First-principles data

formula  space group  case  theory  result  measured
F6 Na2 Rb1 Sc1  R3, #146  -  r²SCAN  atomic volume 14.8 Å³/atom  -
BaCoMnOS2  P21/m  -  HSE  magnetic moment per atom 0.00 μ_B/atom  -
Ga1 O6 Ra2 Ta1  Fm-3m, #225  -  r²SCAN  enthalpy of formation -2.89 eV atom⁻¹  -
Fe2 Hf1 N3  P3m1, #156  -  a learned potential, on a structure that the potential relaxed and DFT didn't  MLIP-relaxed volume (no DFT relaxation) 12.75 Å³/atom; E_f (MLIP energy and geometry, not DFT-relaxed) -0.483 eV atom⁻¹; machine-learned force field energy above the hull of competing phases (MLFF-optimised geometry, not optimised by DFT) 234 meV per atom  -
C15 CaNi2  Fd-3m  compare: unasked  DFT-LDA  LDA-calculated energy gap 0.00 eV  band gap 0 eV (a metal, no gap)
B2 Mg1 Mn1 O6  R-3, #148  -  r2SCAN+U  theoretical minimum direct band gap 2.64 eV  -
F1 Hf1 K1 O2  P4/mmm, #123  -  HSEsol  atomic volume 14.0 Å³/atom  -
Fe2 S1  Cmcm, #63  -  r2SCAN+rVV10  magnetic moment per atom 1.94 μ_B/atom  -
Ga1 Na3 S3  P2_1/c, #14  -  r²SCAN  enthalpy of formation -1.23 eV atom⁻¹  -
CsCu2Br3  Cmcm  -  HSE  theoretical band-gap energy 3.07 eV  optical gap 3.89 eV (powder, photoluminescence excitation peak at room temperature)
Br6 Te1 Tl2  P4/mnc, #128  -  GGA-PBE  magnetic moment per atom 0.00 μ_B/atom  -
Al5 La1 Ni2  Immm, #71  -  r²SCAN  atomic volume 17.0 Å³/atom  -